Simulation summary

According to PBE, O3-ScNaO2 (-1.5% equibiaxial strain in (0001)) has a volume of 11.7 Å³/atom. In the lab, unstrained ScNaO2 (R-3m) shows a volume of 11.77 Å³/atom (diffraction).
At the PBEsol level, InP (indium monophosphide) in P-6m2 shows a volume of 21.1 Å³/atom. In experiments on InP (F-43m), the volume is 25.27 Å³/atom (diffraction).
At the EAM (force field) level, NiFe in Pm-3m shows a volume of 11.6 Å³/atom. Experiment gives NiFe (P4/mmm) a volume of 11.49 Å³/atom (diffraction).
At the r2SCAN level, YLiS2 in R-3m shows a volume of 20.4 Å³/atom.
According to r2SCANh, AlTaO4 (aluminum orthotantalate) in P-4m2 (under 8 GPa) has a theoretical smallest direct gap of 4.345 eV.
According to r2SCAN, B20 PtAl in P213 (at 8 GPa) (remark: doubtful) has a density of states within about 0.2 eV of the Fermi level of 0.143 states/eV per atom.
At the PBE+U level, Pb3Fe2CrO8 in P21 shows a magnetic moment of 0.86 μB/atom.
At the revPBE level, IrCo3SiGe in Pm shows a magnetic moment of 0.32 μB/atom.